DFT results

Mo1 S8 V1 W2 (Pmm2, #25), -3% biaxial strain parallel to (010); optB88-vdW; DOS within ~0.4 eV of EF: 0.248 states/eV per atom
Ca3 Cl2 Cu2 O4 (I4/mmm, #139), uniaxial [001] strain of +2.4%, laterally clamped; DFT-r2SCAN; DOS within ~0.4 eV of EF: 0.137 states/eV per atom; elastic strain energy: 1.041 meV/atom; axial stress under uniaxial loading (tensile positive): 0.827 GPa
Co9 Nb1 Ta2 (P-3m1, #164), at 10 GPa; DFT-r2SCAN; DOS within ~0.4 eV of EF: 0.796 states/eV per atom
rubidium graphite (Fddd, #70), uniaxial [010] strain of +2.4%, laterally clamped; revPBE (remark: doubtful); DOS within ~0.4 eV of EF: 0.184 states/eV per atom
ordered PtS0.25SeTe0.75 (Cm, #8); r²SCAN+rVV10; DOS within ~0.4 eV of EF: 0.263 states/eV per atom
ordered VTa0.5Nb0.5O4 (Pm, #6), ferromagnetically ordered; DFT (LDA); DOS within ~0.4 eV of EF: 0.476 states/eV per atom; spin polarization ratio near the Fermi energy: 52.30 %; highest spin magnetic moment among all atomic sites: 1.478 Bohr magnetons
As6 B5 In1 (Amm2, #38), at 1.5 GPa; RPBE; DOS within ~0.4 eV of EF: 0.098 states/eV per atom
TaNb2W3C5 (Cm); DFT-r2SCAN; DOS within ~0.4 eV of EF: 0.370 states/eV per atom
Fe (Im-3m), spins alternating (001) planes; DFT (LDA); DOS within ~0.4 eV of EF: 2.835 states/eV per atom; highest spin magnetic moment among all atomic sites: 0.000 Bohr magnetons; vs observed: Fe (Im-3m): ordered moment = 2.2 μB (for Fe, by neutron scattering)
C2 Hf1 Si1 (P3m1, #156), cell parameters taken from GeSiC2; SCAN; DOS within ~0.4 eV of EF: 0.345 states/eV per atom
Hf1 Nb1 O8 Ti2 (Cmm2, #35), under +3% shear between [100] and [001]; WC (remark: doubtful); DOS within ~0.4 eV of EF: 0.354 states/eV per atom; spin polarization ratio near the Fermi energy: 28.22 %
TiMoN2 (P-6); MS2 (remark: doubtful); DOS within ~0.4 eV of EF: 0.204 states/eV per atom
ordered W0.5Mo0.5Se0.75Te1.25 (Pm, #6), +1.5% biaxial strain parallel to (001); r²SCAN+rVV10; DOS within ~0.4 eV of EF: 0.270 states/eV per atom
Al1 Au1 B7 Ru3 (Pm, #6), -1% biaxial strain parallel to (001); DFT-PBEsol; DOS within ~0.4 eV of EF: 0.263 states/eV per atom; average in-plane stress (tensile positive): -2.557 GPa
Mo2VReS8 (Pmm2), +1.2% biaxial strain in the (010) plane; PBE+D3(BJ); DOS within ~0.4 eV of EF: 0.405 states/eV per atom; elastic strain energy: 3.108 meV/atom; average in-plane stress (tensile positive): 2.644 GPa
Mo1 Sn1 Te8 Zr2 (P2/m, #10); DFT-PBEsol (remark: not the ground state); DOS within ~0.4 eV of EF: 0.563 states/eV per atom; spin polarization ratio near the Fermi energy: 10.66 %; highest spin magnetic moment among all atomic sites: 0.589 Bohr magnetons
Hf1 Nb1 O8 Zr2 (P-4m2, #115); DFT-r2SCAN (remark: doubtful); DOS within ~0.4 eV of EF: 0.248 states/eV per atom
Cu1 Ni2 Sn1 (P3m1, #156), -4.5% biaxial (0001) strain at constant perpendicular cell length; DFT-PBE; DOS within ~0.4 eV of EF: 0.527 states/eV per atom; elastic strain energy: 69.82 meV/atom; average in-plane stress (tensile positive): -20.79 GPa
Co1 Fe3 Mn1 Ni3 (Pmm2, #25); DFT-r2SCAN; DOS within ~0.4 eV of EF: 0.788 states/eV per atom; spin polarization ratio near the Fermi energy: -63.56 %; highest spin magnetic moment among all atomic sites: 3.448 Bohr magnetons
S4 Se4 W3 Zr1 (P-6m2, #187), +1.2% biaxial strain parallel to (0001); DFT-PBEsol; DOS within ~0.4 eV of EF: 0.210 states/eV per atom
dimanganese arsenide (P4/nmm, #129); DFT-PBE; DOS within ~0.4 eV of EF: 0.930 states/eV per atom; highest spin magnetic moment among all atomic sites: 2.324 Bohr magnetons; vs observed: Mn2As (phase not stated): ordered moment = 3.5 μB (for Mn, site II, neutron diffraction)
O8 Sn1 W3 (R-3, #148), cell parameters taken from Zr3SnO8; DFT-PBEsol; DOS within ~0.4 eV of EF: 0.393 states/eV per atom
Ni3B (Pnma), +1.2% uniaxial strain along [010]; DFT (LDA); DOS within ~0.4 eV of EF: 0.882 states/eV per atom
L11 CoPt, collinear AFM, moments changing sign from one (10-11) plane to the next; DFT-PBEsol; DOS within ~0.4 eV of EF: 1.690 states/eV per atom; highest spin magnetic moment among all atomic sites: 1.550 Bohr magnetons; relative energy (reference: run with ferromagnetic initial moments): 190.9 meV per Co atom; vs observed: CoPt (CuAuI type, P4/mmm): ordered moment = 1.6 μB (for Co, ordered)
I3 P3 Sb4 (Pm, #6); DFT-r2SCAN (remark: doubtful); DOS within ~0.4 eV of EF: 0.219 states/eV per atom
Si4 Ta1 Ti1 (C2/m, #12), -0.5% biaxial strain parallel to (001); DFT-PBEsol; DOS within ~0.4 eV of EF: 0.403 states/eV per atom; elastic strain energy: 0.567 meV/atom; average in-plane stress (tensile positive): -1.218 GPa
Sn (Pm-3m); DFT (LDA); DOS within ~0.4 eV of EF: 0.526 states/eV per atom; highest zone-center phonon frequency of the computed cell: 111.7 cm-1
Ag5 Cu1 Sn6 (P-3m1, #164), -1.5% biaxial (0001) strain at constant perpendicular cell length; LDA (VWN); DOS within ~0.4 eV of EF: 0.327 states/eV per atom
niobium dioxide (C2/m, #12); LAK; DOS within ~0.4 eV of EF: 0.282 states/eV per atom
Co2 Hf3 Si3 (Cmcm, #63); DFT-r2SCAN; DOS within ~0.4 eV of EF: 0.667 states/eV per atom
Mo3 S8 Ta1 (Imm2, #44), -1% [010] uniaxial strain; vdW-DF-C09; DOS within ~0.4 eV of EF: 0.229 states/eV per atom
Se2 Te2 V1 W1 (P3m1, #156); DFT-r2SCAN; DOS within ~0.4 eV of EF: 0.228 states/eV per atom; spin polarization ratio near the Fermi energy: 2.87 %; highest spin magnetic moment among all atomic sites: 1.073 Bohr magnetons